Crystal, Space group, System, experiment, Functional, Remark, Mean atomic volume [Å3/atom]
InGaAlP3, P3m1, -, -, PBEsol, -, 22
CrTlS2, "R3m, no. 160", -, volume 19.80 Å³/atom (diffraction), PBE, -, 22
S (sulfur), "P3221, no. 154", "biaxial ε∥ = +0.75%, (0001) plane", unstrained S (Fddd): volume 25.32 Å³/atom (diffraction), r2SCAN+D3(BJ), -, 24
TlAg, "P4/mmm, no. 123", -, -, RPBE, -, 25
Hf4ZrN5, R-3m, +0.5% uniaxial strain along [11-20], -, PBEsol, -, 11
NiCoO2, "R-3m, no. 166", "biaxial ε∥ = -1.2%, (0001) plane", -, SevenNet-l3i5 (machine-learned potential), doubtful: it relaxed to a cell whose proportions differ from the given one's by over 8%, 10
defect chalcopyrite cadmium indium selenide, -, -, -, PBE, -, 30
Mo5B2Si, I4/mcm, at 10 GPa, Mo5B2Si (I4/mcm) at ambient pressure: volume 12.46 Å³/atom (diffraction), PET-MAD-S 1.6 (machine-learned potential), -, 12
PbSiGe2, "P-4m2, no. 115", -, -, SevenNet-0 (machine-learned potential), doubtful: it relaxed to a cell whose proportions differ from the given one's by over 8%, 28
InBPSb, "P3m1, no. 156", -, -, PET-MAD-S 1.6 (machine-learned potential), -, 22
Na2H2PCl, Pm, -, -, PBE+D3(BJ), -, 16
Ti2ZrBa3O9, "Cmm2, no. 35", "biaxial ε∥ = +0.8%, (100) plane", -, rigid-ion Morse (force field), doubtful, 14